Calculated properties

## cryptohalite (ammonium fluorosilicate) (Fm-3m, #225)
rev-vdW-DF2 results
atomic volume: 8 A^3/atom
expt.: (NH4)2SiF6 (P63mc): volume = 8.50 Å³/atom (290 K, diffraction)

## CsBi (P21/c)
HSE06 results
computed bandgap: 0.7 eV